Computed values

## tetragonal Zr4TiIn (No. 123)
r2SCAN+SOC results
calculated band gap: 0.00 eV

## monoclinic Sr5CaAg4Zn2 (No. 12), at a pressure of 2 GPa
PBEsol results
calculated band gap: 0.00 eV

## hexagonal LaHBrI (No. 186)
HSE06+D3 results
calculated band gap: 4.41 eV

## tetragonal Ba2AuAlO4 (No. 123)
SCAN results
calculated band gap: 2.21 eV

## orthorhombic Al3PAs2 (No. 44), -3% biaxial strain parallel to (001)
HSE06 results
calculated band gap: 1.84 eV

## HfNbC2 (R3m)
PBEsol results
calculated band gap: 0.00 eV

## thortveitite-type In2Si2O7
LDA results
calculated band gap: 3.06 eV

## Ca3SiO (Imma), -2.4% uniaxial strain along [010]
HSE06 results
calculated band gap: 0.38 eV
observed: unstrained Ca3SiO (Imma): band gap = 0.87 eV (powder, diffuse reflectance)

## cubic Sr4Zr3PbO12 (No. 229)
evGW0@PBEsol results
calculated band gap: 4.14 eV

## GeO (Pca21)
HSE06 results
calculated band gap: 2.71 eV

## ilmenite-type ZnTiO3
r2SCAN results
calculated band gap: 3.48 eV
observed: band gap = 3.1 eV

## trigonal Sr3Mg2Cu2As4 (No. 164)
LDA+SOC results
calculated band gap: 0.21 eV

## monoclinic SnPb3F4Br4 (No. 8), [010] axis strained uniaxially by -1.6%
GW (G0W0 from r2SCAN) results
calculated band gap: 3.73 eV

## rhombohedral InAl3P2Sb2 (No. 160), +1.5% equibiaxial strain in (0001), other strain components zero
mTASK results
calculated band gap: 1.51 eV

## trigonal SrPbTeO6 (No. 149)
SCAN0 results
calculated band gap: 4.29 eV

## InAl2P2As (Cm)
B1WC results
calculated band gap: 2.27 eV